Calculated properties

| compound | space group | case | theory | remark | result | observed |
|---|---|---|---|---|---|---|
| Mn3OF5 | P-1 | - | GGA-PBEsol | not the ground state | longest distance from O to its first shell of neighbours 1.933 Å | - |
| ordered Sn0.5Si0.5O2 | No. 9 | - | DFT-LDA | - | calculated band gap 2.9 eV | - |
| K2LiVS4 | No. 70 | -2% biaxial strain in the (001) plane | DFT-LDA | - | calculated smallest direct gap 1.226 eV | - |
| ordered In0.5Ga0.5N | No. 160 | +0.75% biaxial strain in the (0001) plane | GGA-PBEsol | - | strain normal to the (0001) plane -0.410 % | - |
| LuNbO4 | P-4m2 | - | r2SCAN meta-GGA | - | lattice constant a 3.551 Å; lattice constant c 5.337 Å; density 8.189 g/cm³; mean distance to the nearest neighbour 2.071 Å; shortest distance from Nb to its first shell of neighbours 2.004 Å; longest distance from Nb to its first shell of neighbours 2.004 Å | - |
| orthorhombic LaBCO | - | +1% biaxial strain in the (001) plane | PET-MAD-S 1.6 (machine-learned potential) | - | energy relative to the unstrained cell 2.230 meV/atom; mean in-plane stress, positive in tension 2.580 GPa | - |
| ordered Cd0.5Hg0.5S0.5Te0.5 | No. 160 | - | r2SCAN meta-GGA | - | volume 30 Å³ per atom | - |
| MoCo2B4 | Immm | +3% biaxial strain in the (010) plane | GGA-PBE | - | density of states within about 0.2 eV of the Fermi level 0.282 states/eV per atom | - |
| ordered Hf0.2Zr0.4Ti0.4N | No. 160 | - | GGA-PBEsol | - | volume 11 Å³ per atom | - |
| KCrS2 | R-3m | -2.4% biaxial strain in the (0001) plane | r2SCAN meta-GGA | - | lattice constant a 3.560 Å; lattice constant c 21.57 Å; density 3.265 g/cm³; mean distance to the nearest neighbour 2.592 Å; shortest distance from K to its first shell of neighbours 3.088 Å; longest distance from K to its first shell of neighbours 3.088 Å | unstrained KCrS2 (F5_1, R-3m): a = 3.62, c = 21.16 Å |
| TiTaRuCo | No. 99 | - | PET-OMat-S (machine-learned potential) | - | volume 15 Å³ per atom | - |
| In4Ga4SSe7 | Pm | -1.2% uniaxial strain along [010] | PBE+D3(BJ) | - | hole mass (harmonic mean over directions) 0.178 m_e; energy relative to the unstrained cell 0.886 meV/atom; uniaxial stress, positive in tension -0.841 GPa | - |
| Mg4ZrSnO8 | P2/m | - | GGA-PBEsol | - | volume 11 Å³ per atom | - |
| alpha-elemental tin | No. 227 | - | revPBE | - | volume 37 Å³ per atom | volume = 34.19 Å³/atom (diffraction) |
| normal spinel copper(II) gallate | - | - | GGA-PBE | - | formation energy -1.4 eV per atom | formation enthalpy = -1228 kJ/mol (298 K) |
| ordered Sc0.5In0.5N | No. 187 | +1.2% uniaxial strain along [0001] | GGA-PBE | - | energy relative to the unstrained cell 0.938 meV/atom; uniaxial stress, positive in tension 1.840 GPa | - |